DFT results

BiBr4Li, two-dimensional crystal; GLLB-SC (remark: doubtful); directionally averaged hole effective mass (harmonic mean) 1.077 m_e
MgZnSn2O6 (space group R3); PBE; volumetric mass density 5.943 g/cm3; average nearest-neighbor distance ⟨d_NN⟩ 2.060 Å; unit-cell parameter a 5.350 Å; unit-cell edge length c 14.30 Å; average Sn-site bond length (6 nearest neighbors) 2.109 Å
hexagonal Mo3S8Ta (space group P-6m2), +3% biaxial strain parallel to (0001); PBE+D3(BJ); strain along the (0001) plane normal -0.808 %
h-BN (space group P6_3/mmc), uniaxially strained by +1% along [11-20]; rev-vdW-DF2; energy difference ΔE with respect to the unstrained lattice 2.236 meV/atom; applied uniaxial stress (σ > 0 for tension) 8.195 GPa
Li2O (space group Fm-3m); PBE; unit-cell parameter a 4.627 Å; volumetric mass density 2.004 g/cm3; average nearest-neighbor distance ⟨d_NN⟩ 2.003 Å; shortest Li nearest-neighbour distance 2.003 Å; distance from Li to its farthest first-shell neighbor 2.003 Å [experiment: a = 4.61 Å (300 K, neutron diffraction), density 2013 kg/m³ (298 K)]
corundum-type Ga2O3; r2SCAN; calculated band gap 3.43 eV [experiment: band gap 5.1 eV (α, corundum)]
cubic Co9S8 (space group Fm-3m), uniaxially strained by -3% along [001]; WC; electronic density of states near the Fermi level (within about 0.4 eV) 0.414 states/eV per atom
monoclinic CuNiS2Se2 (space group P2/m), under +6.75% shear between [010] and [100]; SevenNet-0 (machine-learned potential); energy difference ΔE with respect to the unstrained lattice 1.299 meV/atom; τ_shear 0.402 GPa
monoclinic In2NSb (space group Cm), uniaxially strained by -1.2% along [100]; PET-MAD-S 1.6 (machine-learned potential); average volume per atom 23.3 Å³/atom
hexagonal N2Nb4O (space group P-6m2); MACE-MPA-0 (machine-learned potential); average volume per atom 13.0 Å³/atom
monoclinic CHf2N2Zr (space group C2); PBE; calculated band gap 0.00 eV
TaW3Ag (space group Cm), +2% uniaxial strain along [001]; PBEsol; average volume per atom 16.3 Å³/atom
TaZr2W4Al (space group P4/mmm); MACE-MPA-0 (machine-learned potential); K_0 185 GPa
WCrO6 (space group P4/mmm); MACE-MPA-0 (machine-learned potential); isotropic shear modulus μ (Hill approximation) 86.86 GPa; Young's modulus (Voigt–Reuss–Hill average) 214.9 GPa; stiffness matrix element C11 420.3 GPa; stiffness matrix element C12 28.55 GPa; stiffness matrix element C13 6.41 GPa; stiffness matrix element C33 318.5 GPa
PtTe2 (space group P-3m1); r²SCAN+rVV10; electronic density of states near the Fermi level (within about 0.2 eV) 0.388 states/eV per atom
ZrTiO4 (space group P21), +3% uniaxial strain along [010]; PET-OMat-S (machine-learned potential); energy difference ΔE with respect to the unstrained lattice 6.721 meV/atom; applied uniaxial stress (σ > 0 for tension) 6.702 GPa